{"compound": "BaTiV2O8", "space_group": "C2/m", "method": "SevenNet-l3i5+D3(BJ) (machine-learned potential)", "lowest optical phonon at the zone centre (negative if imaginary) [cm⁻¹]": 18.64}
{"compound": "BaPbO3", "space_group": "R3m", "method": "PBEsol", "density of states within about 0.2 eV of the Fermi level [states/eV per atom]": 0.376}
{"compound": "HfLi", "space_group": "P4/nmm", "method": "r2SCAN", "volume [Å³/atom]": 21.2}
{"compound": "Na2HgS2", "space_group": "I4/mmm", "method": "PBEsol", "mean electronic relative permittivity": 4.067, "long-wavelength refractive index (mean over directions)": 2.017, "birefringence (extraordinary less ordinary index)": 0.504, "lowest optical phonon at the zone centre (negative if imaginary) [cm⁻¹]": 18.40}
{"compound": "CaGaAlS4", "space_group": "P4/nbm", "method": "CAM-B3LYP", "lowest optical phonon at the zone centre (negative if imaginary) [cm⁻¹]": 74.11}
{"compound": "zinc-blende BeS", "space_group": "F-43m", "system": "+2% biaxial strain in the (110) plane", "experiment": "unstrained BeS (ZnS type, F-43m): density = 2.36 g/cm³", "method": "HSE06", "density [g/cm³]": 2.314, "mean distance to the nearest neighbour [Å]": 2.111, "shortest distance from S to its first shell of neighbours [Å]": 2.111, "longest distance from S to its first shell of neighbours [Å]": 2.136, "strain normal to the (110) plane [%]": -0.835}
{"compound": "KRhTe2", "space_group": "P-3m1", "method": "r2SCAN", "electron effective mass [m_e]": 0.28}
{"compound": "Ta2CrFe", "space_group": "Fm-3m", "system": "under biaxial strain of +2% in the (001) plane", "method": "TM", "volume [Å³/atom]": 14.6}
{"compound": "KRbTiF4Cl2", "space_group": "Cm", "method": "HSE06", "highest zone-centre vibration of the computed cell [cm⁻¹]": 600.0, "energy of mixing from Rb2TiF4Cl2 and K2TiF4Cl2 in the C2/m structure [meV/atom]": 2.248}
{"compound": "SrPbTi2O6", "space_group": "Pmm2", "method": "r2SCAN", "remark": "doubtful", "electron effective mass [m_e]": 0.73}
{"compound": "Sn4MgS5", "space_group": "R-3m", "method": "HSE06", "theoretical band gap [eV]": 0.00}
{"compound": "tetradymite-type Sb2SeTe2", "method": "optPBE-vdW", "lowest optical phonon at the zone centre (negative if imaginary) [cm⁻¹]": 42.16}
{"compound": "wurtz-stannite Ag2ZnSiS4", "system": "under biaxial strain of +1% in the (001) plane", "method": "PBEsol", "energy relative to the unstrained cell [meV/atom]": 1.431, "mean in-plane stress, positive in tension [GPa]": 1.131}
{"compound": "Ba2RuInO6", "space_group": "Fm-3m", "method": "LDA", "remark": "not the ground state", "magnetic moment [μB/atom]": 0.29}
{"compound": "HgSbAs", "space_group": "P3m1", "method": "optB86b-vdW", "volume [Å³/atom]": 26.5}
{"compound": "LiLaNBr", "space_group": "R3m", "method": "PBEsol", "hole mass (harmonic mean over directions) [m_e]": 1.291, "shear modulus (Hill average) [GPa]": 14.67, "Young's modulus (Hill average) [GPa]": 39.91, "elastic constant C11 [GPa]": 85.41, "elastic constant C12 [GPa]": 46.65}
{"compound": "Au3BiSe4", "space_group": "I-42m", "method": "optB88-vdW", "density of states within about 0.4 eV of the Fermi level [states/eV per atom]": 0.591}
{"compound": "half-Heusler lithium zinc nitride", "experiment": "volume = 9.67 Å³/atom (diffraction)", "method": "SCAN", "volume [Å³/atom]": 9.6}
{"compound": "Na2LiN9", "space_group": "C2/m", "method": "PBEsol", "remark": "without LO-TO splitting", "highest zone-center phonon [cm-1]": 2254}
{"compound": "InB3As4", "space_group": "R3m", "system": "under an applied pressure of 10 GPa", "method": "r2SCAN", "volume [Å³/atom]": 15.2}
{"compound": "ordered IrGa0.2Al0.8", "space_group": "P4/mmm", "method": "PET-MAD-S 1.6 (machine-learned potential)", "volume [Å³/atom]": 13.5}
{"compound": "ZrAgSn", "space_group": "I4mm", "method": "MACE-MPA-0 (machine-learned potential)", "bulk modulus [GPa]": 81}
{"compound": "InGa5P3Sb3", "space_group": "P3m1", "method": "PET-MAD-S 1.6+D3(BJ) (machine-learned potential)", "lowest optical phonon at the zone centre (negative if imaginary) [cm⁻¹]": 27.42}
{"compound": "AgLaCuGa2", "space_group": "I-4m2", "method": "r2SCAN", "density [g/cm³]": 7.542, "mean distance to the nearest neighbour [Å]": 2.688, "lattice constant a [Å]": 4.428, "lattice constant c [Å]": 10.10, "mean distance from the Ag site to its 4 nearest neighbours [Å]": 2.560}